formula & space group & case & functional & remark & result & observed \\
\hline
InTi3 & #225 & (110) surface, 9.3 Å thick film & PBEsol+SOC & doubtful: the cells may differ in a second way, such as a distortion that only some of them made, so their differences needn't come from the stated change & N(E) within ~0.2 eV of EF 1.263 states/eV per atom; max. atomic spin moment ms 0.814 μ_B & - \\
Cl4Cs2O2Pu & #12 & nitrogen-for-oxygen substitution (N_O), 12.5% N substitution & LDA+U & - & computed highest occupied to lowest unoccupied eigenvalue gap 1.722 eV & - \\
Ti2CrCoPt2Al2 & P-4m2 & Cu substituting for Pt (site 1 of 2), 1 in 8 & r2SCAN & doubtful & N(E) within ~0.4 eV of EF 0.462 states/eV per atom; near-EF spin polarization 61.74 %; M_tot per cell 3.782 μ_B; max. atomic spin moment ms 1.597 μ_B & - \\
ordered BiSbS1.5Te1.5 & #6 & - & PET-OMat-S+D3(BJ) (machine-learned potential) & without LO-TO splitting & highest optical phonon frequency at Γ 256 cm-1 & - \\
Cd5S6Zn & #146 & iodine-for-sulfur substitution (I_S) (site 4 of 4), substitution level 1/12 & MS0 & doubtful: it includes the strain energy of another functional's geometry & ΔE_sub 1.72 eV & - \\
NbAsO5 & P4/n & Zr substituting for Nb, 1 in 4 & PBEsol+SOC & - & M_tot per cell 1 μ_B; max. atomic spin moment ms 0.478 μ_B; largest magnitude of the atomic orbital moment μL 0.078 μ_B & - \\
AlCr2Mn3 & #123 & - & r2SCAN & without LO-TO splitting & highest optical phonon frequency at Γ 391 cm-1 & - \\
CaFeNiSi2 & #119 & - & PET-OMat-S (machine-learned potential) & - & volume 15.2 Å^3/atom & - \\
Hf5N6Ti & #10 & chlorine-for-nitrogen substitution (Cl_N) (site 4 of 4), substitution level 1/12 & PBEsol & - & N(E) within ~0.4 eV of EF 0.341 states/eV per atom & - \\
Cu8PtTi2 & #12 & - & PET-OMat-S (machine-learned potential) & - & G_Hill 49.07 GPa; Hill Young's modulus EH 132.8 GPa; highest zone-center phonon frequency of the computed cell 262.7 cm-1; energy of mixing ΔE_mix (reference states: Cu8Ti3 and Cu8Pt3, both in space group C2/m) -3.575 meV per atom; Poisson's ratio νH in the Hill approximation 0.353; longitudinal acoustic velocity (polycrystalline average) 4.836 km/s & - \\
GeHfRu & #9 & tin-for-germanium substitution (Sn_Ge) (next to 3 Hf and 6 Ru), substitution level 1/12 & HSE06 & - & N(E) within ~0.4 eV of EF 0.255 states/eV per atom & - \\
LuNi & #62 & - & r2SCAN & - & ΔHf -0.47 eV per atom & formation enthalpy = -94.59 kJ/mol (powder, high-temperature direct synthesis calorimetry) \\
Ag3Al4Ba2In & #115 & neutral barium vacancy defect (Vac_Ba), 30 atoms/cell & PBEsol & - & N(E) within ~0.4 eV of EF 0.555 states/eV per atom & - \\
CaNiRuGe2 & I-4m2 & (100) surface, 4.0 Å film & MACE-MPA-0 (machine-learned potential) & - & surface energy per unit area 1.26 J/m^2 & - \\
NbPdTiZn & #99 & - & r2SCAN+D3(BJ) & - & ΔHf -0.32 eV per atom & - \\
HfAuCuIn & F-43m & (110) surface, 4.6 Å film & HSE06 & - & work function 4.08 eV & - \\